DFT results

* Mn2N [#194], under 4 GPa: DFT-r2SCAN softest optical mode frequency at q = 0 (negative if unstable) 169.5 cm-1
* stannite SnHgCu2Se4, uniaxial strain ∥ [110]: +1.5%: N12 (remark: without LO-TO splitting) ω_max(Γ) 224 cm-1
* L10 FeNi, uniaxial strain ∥ [100]: -1.5%: DFT (LDA) density of states within about 0.2 eV of the Fermi energy 0.861 states/eV per atom, spin polarisation in the vicinity of the Fermi level 3.02 %, max. atomic spin moment ms 2.226 Bohr magnetons, E(ε) − E(0) 2.764 meV per atom, uniaxial stress (tension positive) -5.772 GPa; vs measured: unstrained FeNi (alloy, Fm-3m): ordered moment = 2.6 μB (for Fe, neutron diffuse scattering)
* ordered BiAl0.75Ga0.25O3 [#2], cell parameters taken from Y4Al3GaO12: DFT-HSE06 softest optical mode frequency at q = 0 (negative if unstable) 52.71 cm-1
* cubic perovskite MgRbCl3, biaxially strained by -1% in the (110) plane: DFT-HSE06 calculated smallest direct gap 6.061 eV, E(ε) − E(0) 1.095 meV per atom, average in-plane stress (σxx + σyy)/2 (tensile > 0) -0.702 GPa
* Zr5HfC [#8]: DFT-PBEsol vL (polycrystal) 4.869 km s⁻¹, aggregate shear-wave velocity VS 2.621 km s⁻¹, Debye characteristic temperature from elastic data 319.4 K
* Ti2Cd [P63/mmc]: DFT-r2SCAN density of states within about 0.2 eV of the Fermi energy 0.492 states/eV per atom, spin polarisation in the vicinity of the Fermi level 31.81 %
* TiVSiGe3 [#5]: DFT-PBEsol (remark: without LO-TO splitting) ω_max(Γ) 349 cm-1
* Ta4CuAgAl6 [C2/m]: MACE-MPA-0 (machine-learned potential) V/N 15.8 Å³/atom
* AgF2H [#194], applied [1-100]–[0001] shear of +3%: RS-DDH calculated smallest direct gap 6.161 eV
* ordered Ta0.5Nb0.5WMo4 [#2]: DFT-PBEsol calculated bandgap energy 0.00 eV
* CrZnO3 [#148]: DFT-HSE06 V/N 9.8 Å³/atom
* SnIn2Te [#122]: DFT-PBEsol E_f -0.10 eV/atom
* ordered AuGa0.5Al0.5O2 [#187]: HISS calculated smallest direct gap 2.942 eV
* HfAg2 [P4/nmm]: DFT-r2SCAN shear modulus (VRH average) 39.86 GPa, E_VRH 106.7 GPa, C11 161.4 GPa, C12 73.08 GPa, C13 100.3 GPa, C33 125.8 GPa
* ordered Ge0.5Sn0.5S [#38]: DFT (LDA) E_f -0.40 eV/atom
* Sb4O4TeS [Cmmm]: DFT-HSE06 (remark: doubtful) calculated bandgap energy 0.20 eV
* CuCoP [P4/nmm]: DFT (LDA) calculated bandgap energy 0.00 eV
* Pt3Ba [#166]: DFT-HSE06 (remark: without LO-TO splitting) ω_max(Γ) 160 cm-1
* HgSrC2O6 [#148]: DFT-HSE06 E_f -1.68 eV/atom
* Ta2MgO6 [#44]: MACE-MPA-0 (machine-learned potential) softest optical mode frequency at q = 0 (negative if unstable) 68.62 cm-1
* NiPt2Fe [#123]: LAK density of states within about 0.2 eV of the Fermi energy 0.487 states/eV per atom, average Fermi velocity 4.696 10⁵ m/s, spin polarisation in the vicinity of the Fermi level -53.85 %, max. atomic spin moment ms 3.519 Bohr magnetons
* InScMgSi [#47]: DFT-HSE06 softest optical mode frequency at q = 0 (negative if unstable) 125.0 cm-1
* Sn5Si2C [#156], under 2 GPa: DFT-PBEsol V/N 25.0 Å³/atom